Calculated properties

| Formula | Symmetry | System | Method | Remark | Result | measured |
|---|---|---|---|---|---|---|
| cadmium mercury telluride CdHg3Te4 | R3m | under 0.5 GPa pressure | DFT-HSE06 | - | mean atomic volume 34.9 Å^3/atom | - |
| B2Al3P3Sb2 | R3m | - | DFT-r2SCAN | without LO-TO splitting | highest phonon wavenumber at q = 0 (without LO–TO splitting) 671 cm^-1 | - |
| Ti-Zn-Bi compound TiZnBi | I4/mmm | applied [110]–[001] shear of +5.4% | DFT-HSE06 | - | lowest zone-centre optic mode frequency (negative when imaginary) 67.43 cm^-1 | - |
| yttrium indium nitride YIn4N5 | I-4m2 | - | r2SCAN+D3(BJ)-ATM | - | calculated minimum vertical band gap 0.535 eV | - |
| zincblende cadmium selenide | - | biaxial ε∥ = -2%, (110) plane | DFT-PBEsol | without LO-TO splitting | highest phonon wavenumber at q = 0 (without LO–TO splitting) 173 cm^-1 | unstrained CdSe (zincblende, F-43m): zone-centre TO phonon 169 cm⁻¹ (300 K) |
| YZn3Ni2 | Cmmm | - | PET-OMat-S (machine-learned potential) | - | Voigt–Reuss–Hill shear modulus 52.09 GPa; Young's modulus E in the Hill approximation 134.2 GPa; Poisson's ratio from the Hill-averaged bulk and shear moduli 0.288; longitudinal sound velocity vl (polycrystalline) 4.928 km s⁻¹; transverse elastic wave velocity in the polycrystal 2.690 km s⁻¹; Debye temperature from elastic constants 358.4 K | - |
| BAs | R-3m | - | GFN1-xTB (tight binding) | - | mean atomic volume 13.5 Å^3/atom | BAs (F-43m): volume 13.63 Å³/atom (diffraction) |
| calcium mercury phosphide Ca3Hg2P4 | C2/m | - | DFT-PBEsol | - | Voigt–Reuss–Hill shear modulus 31.23 GPa; Young's modulus E in the Hill approximation 79.53 GPa; Poisson's ratio from the Hill-averaged bulk and shear moduli 0.274; longitudinal sound velocity vl (polycrystalline) 4.245 km s⁻¹; transverse elastic wave velocity in the polycrystal 2.370 km s⁻¹; Debye temperature from elastic constants 282.9 K | - |
| In5AlSb6 | Pmm2 | - | PET-OMAD-S (machine-learned potential) | without LO-TO splitting | highest phonon wavenumber at q = 0 (without LO–TO splitting) 293 cm^-1 | - |
| Al4GaN3O3 | Pmm2 | - | MS0 | - | mean atomic volume 11.5 Å^3/atom | - |
| Ti-Mo-Pd compound Ti2MoPd | Fm-3m | - | DFT (LDA) | - | calculated VBM–CBM gap 0.00 eV | - |
| Mo-W-Al compound MoWAl4 | Cmmm | - | DFT-PBEsol | - | calculated VBM–CBM gap 0.00 eV | - |
| potassium tin bromide K2SnBr4 | C2/m | - | TPSS | doubtful: it includes the strain energy of another functional's geometry | formation energy from the elements -1.43 eV atom⁻¹ | - |
| Sr2Fe2OSe2F2 | I4/mmm | - | DFT-PBEsol | doubtful: two programs disagree under PBEsol | average DOS within approximately ±0.2 eV of the Fermi level 0.486 states/eV per atom; spin polarisation near the Fermi level -32.73 % | - |
| gold aluminum sulfide AuAlS2 | I-42d | - | PBEsol+SOC | - | average electron effective mass 0.15 m_0 | - |
| MgCd3Te2S2 | Fmm2 | - | r2SCAN+rVV10+SOC | - | hole effective mass (harmonic mean over directions) 0.297 m_0; mixing enthalpy with respect to I-42m MgCd3Te4 and I-42m MgCd3S4 39.36 meV/atom | - |
| La3GaO | Pm-3m | - | DFT (LDA) | - | formation energy from the elements -1.55 eV atom⁻¹ | - |
| LaSeF | P-6m2 | - | DFT (LDA) | - | mean atomic volume 20.1 Å^3/atom | - |
| AcCuSO6 | P312 | - | DFT-HSE06 | - | calculated density 6.411 g/cc; average nearest-neighbor distance ⟨dNN⟩ 1.786 Å; lattice parameter a 4.894 Å; cell parameter along the c axis 5.228 Å; mean S-site bond distance (CN = 6) 1.659 Å | - |
| lanthanum indium iron oxide La2InFeO6 | R-3 | - | SevenNet-l3i5 (machine-learned potential) | not the ground state; without LO-TO splitting | highest phonon wavenumber at q = 0 (without LO–TO splitting) 582 cm^-1 | - |
| sodium silver antimonide Na2AgSb | Cmcm | - | DFT-r2SCAN | - | lattice parameter a 9.230 Å; b-axis length 7.911 Å; cell parameter along the c axis 5.752 Å; calculated density 4.359 g/cc; average nearest-neighbor distance ⟨dNN⟩ 2.944 Å | a = 9.29 Å (on the paper's own axes) |
| Sn8SSe3Te4 | R-3m | - | PET-MAD-S 1.6 (machine-learned potential) | - | mean atomic volume 29.6 Å^3/atom | - |
| Sr3MgIn2 | P4/mmm | - | PET-OMat-S (machine-learned potential) | - | mean atomic volume 34.8 Å^3/atom | - |
| potassium copper oxide KCuO | I4/mmm | - | MACE-MPA-0 (machine-learned potential) | - | mean atomic volume 20.6 Å^3/atom | volume 19.82 Å³/atom (diffraction) |
| Cd4SSe3 | R3m | +1% biaxial strain in the (0001) plane | PET-OMat-S (machine-learned potential) | - | mean atomic volume 29.3 Å^3/atom | - |
| In4AsN2P | Cm | - | DFT-PBEsol | - | calculated VBM–CBM gap 0.00 eV | - |
| CaMgSbH | P4/nmm | - | PET-OMAD-S (machine-learned potential) | - | lowest zone-centre optic mode frequency (negative when imaginary) 90.48 cm^-1 | - |
| cadmium zirconium oxide Cd2Zr3O8 | C2/m | uniaxial [001] strain of -0.8% | DFT-PBEsol | without LO-TO splitting | highest phonon wavenumber at q = 0 (without LO–TO splitting) 650 cm^-1 | - |
| BiSbV2O8 | P2 | biaxial ε∥ = +1.5%, (100) plane | PET-OMat-S (machine-learned potential) | - | mean atomic volume 18.3 Å^3/atom | - |
| GaAsS4 | I-4 | - | DD-RSH-CAM | - | calculated VBM–CBM gap 3.50 eV | - |
| cesium gold iodide Cs3AuI2 | I4/mmm | lattice fixed to that of Rb3AuI2 | DFT-HSE06 | - | lowest zone-centre optic mode frequency (negative when imaginary) 10.66 cm^-1 | - |
| barium strontium niobium oxide BaSrNb2O6 | Fm-3m | - | DFT-PBEsol | - | transverse elastic wave velocity in the polycrystal 3.829 km s⁻¹; Debye temperature from elastic constants 537.3 K | - |